Computed values

CsBiO2 in R-3m | PBE+D3(BJ) | elastic Debye temperature 264.7 K
K3ZnCl5 in I4/mcm | PET-OMat-S (machine-learned potential) | formation energy -1.86 eV per atom
ZrNbSi4 in F222 | PET-OMat-S (machine-learned potential) | bulk modulus 143 GPa
ThCr2Si2-type LaCo₂P₂ in I4/mmm, (110) in-plane biaxial strain of +1% | PBEsol | volume 15.5 Å³ per atom
cubic Cu₂S in Pn-3m | PET-OMAD-S (machine-learned potential) | volume 19.3 Å³ per atom [observed: Cu2S (P43212): volume 15.02 Å³/atom (diffraction)]
TaW3Mo3 in Cm | LDA (remark: doubtful: it includes the strain energy of another functional's geometry) | formation energy -0.04 eV per atom
monoclinic CdZn₃Se₂Te₂ in Pm, (001) in-plane biaxial strain of +1.2% | r²SCAN | lattice constant a 6.035 Å | lattice constant b 4.278 Å | lattice constant c 8.480 Å | density 5.474 g/cm³ | mean distance to the nearest neighbour 2.543 Å | shortest distance from Te to its first shell of neighbours 2.641 Å
monoclinic SrSn₃O₄ in Cm | LDA (remark: doubtful) | hole mass (harmonic mean over directions) 1.142 m_e
rhombohedral Ti₂VTa₂C₅ in R-3m, (0001) in-plane biaxial strain of -0.75% | PBE (remark: doubtful: the k-mesh, or the interpolation on it, may be too coarse) | density of states within about 0.2 eV of the Fermi level 0.331 states/eV per atom
orthorhombic Hf₃NbO₈ in Cmmm | r²SCAN | density of states within about 0.4 eV of the Fermi level 0.410 states/eV per atom
cubic Sc₃GaSi in Pm-3m | PBE+rVV10L | volume 24.3 Å³ per atom
Sn2GeSiO8 in I-4 | PBEsol | volume 10.1 Å³ per atom